formula  symmetry  system  theory  remark  result  measured
Ag2CuSn  Pmn21  pressurized to 15 GPa  DFT-PBEsol  -  longest Sn–X distance (X = first-shell neighbor) 2.866 Å; relative volume variation -9.843 %  -
Ba3SrZr2O8  Amm2  -1.5% uniaxial strain along [001]  DFT-r2SCAN  doubtful  CBM effective mass 0.55 m_e  -
ZrSi2O6  C222  -  GLLB-SC  -  CBM effective mass 0.65 m_e  -
ordered W0.5Mo0.5Se2  P-6m2  biaxially strained by -1.6% in the (0001) plane  GFN1-xTB (tight binding)  -  hole effective mass (harmonic mean over directions) 0.785 m_e; ΔE vs. the undeformed cell 5.520 meV per atom; average in-plane normal stress (+ tensile, − compressive) -2.963 GPa  -
Bi3Ta2N3O4  I-4m2  -  DFT-PBE  doubtful: it includes the strain energy of another functional's geometry  formation energy per atom -0.96 eV per atom  -
Ti3NbCo8  P-4m2  +1% strain applied along the [110] axis  DFT-PBEsol  -  mean transverse strain ε_trans -0.307 %  -
zinc blende indium phosphide  -  -  DFT-HSE06  -  theoretical band gap Eg 1.05 eV  band gap = 1.35 eV (cubic (-43m))
Pb3Sn2S2Se3  R3m  +1.5% biaxial strain in the (001) plane  DFT-PBEsol  -  ΔE vs. the undeformed cell 2.848 meV per atom; average in-plane normal stress (+ tensile, − compressive) 1.138 GPa  -
Cu6SnSb  Pmm2  +1.5% strain applied along the [001] axis  PBE+D3  -  V/N 14.1 Å3/atom  -
tantalum carbide  P-62m  -  DFT-r2SCAN  -  V/N 12.1 Å3/atom  TaC (Fm-3m): volume = 11.04 Å³/atom (diffraction)
ordered Ge0.5Si0.5O2  Cmmm  -1.2% strain applied along the [001] axis  PBE0@PBE  -  theoretical Eg^dir 6.025 eV  -
molybdenum diselenide  -  sheet, both in-plane lattice constants changed by +0.75%  GFN1-xTB (tight binding)  doubtful  hole effective mass (harmonic mean over directions) 1.879 m_e  -